At the RPBE level, AuCoIn [P63/mmc] shows an electronic DOS in a window of about ±0.2 eV centered on the Fermi energy of 0.961 states/eV per atom, a spin polarization around the Fermi energy of -52.60 % and a max. atomic spin moment ms of 0.836 μ_B.
At the LDA level, Ni3AgCuIn [P-6m2] (at 2.5 GPa) shows an electronic DOS in a window of about ±0.2 eV centered on the Fermi energy of 0.645 states/eV per atom.
According to PBEsol, L12 Pd3Au (-1% (110) biaxial strain) (remark: without LO-TO splitting) has a highest-frequency Γ mode without LO–TO splitting of 217 cm-1.
According to GW (G0W0 from PBEsol), HfTi3O8 [C222] (-3% biaxial strain in the (001) plane) has a calculated energy gap of 3.76 eV.
At the r2SCAN level, CrF2 [P21/c] (remark: doubtful) shows a harmonic mean of the directional hole effective masses of 6.035 m_0.
At the LDA level, Ca3Ag3PBi2 [P-6] shows an E_f of -0.70 eV/atom.
According to r2SCAN, LaAg2In [Fm-3m] has a mean atomic volume of 23.3 Å³/atom. In experiments on LaAg2In (Fm-3m), the volume is 22.90 Å³/atom (diffraction).
At the PET-MAD-S 1.6 (machine-learned potential) level, YAl2N3 [P-3m1] shows a mean atomic volume of 10.3 Å³/atom.
According to PET-OMat-S (machine-learned potential), YSc7N8 [P2/m] ((001) biaxial strain, ε∥ = -4.5%, ε⊥ = 0) has an energy relative to the unstrained structure of 79.27 meV/atom and a mean in-plane stress (negative in compression) of -25.94 GPa.
At the PW91 level, SiGe [P63/mmc] shows a mean atomic volume of 18.8 Å³/atom.
According to PBEsol, FePtNi2 [P2/m] ((010) biaxial strain, ε∥ = +2.25%, ε⊥ = 0) has a net magnetic moment μ of 1.17 μ_B/atom.
According to r2SCAN, SrCa3Zn2N4 [Amm2] has an electron effective mass m* of 1.27 m_0.
At the r2SCAN+SOC level, TaZn2 [Fd-3m] (ε_[111] = -0.5%, uniaxial) shows a calculated energy gap of 0.00 eV.
According to optB88-vdW, LiPd2Sn [Fm-3m] has an electronic DOS in a window of about ±0.2 eV centered on the Fermi energy of 0.408 states/eV per atom and an average Fermi velocity of 8.532 10⁵ m/s.
At the r2SCAN+D3(BJ) level, TaNb2VO10 [Pm] (ε_[100] = -0.75%, uniaxial) shows a distance from Ta to its farthest first-shell neighbor of 2.164 Å and an average lateral strain of 0.298 %.
According to PBE, MnCu2 [Pnma] has a lattice parameter along the a axis of 5.223 Å, a cell length b of 3.663 Å, a length of lattice vector c of 7.889 Å, a crystal density of 8.010 g/cc, a mean nearest-neighbor separation of 2.561 Å and a minimum first-shell coordination distance d_min of Mn of 2.525 Å.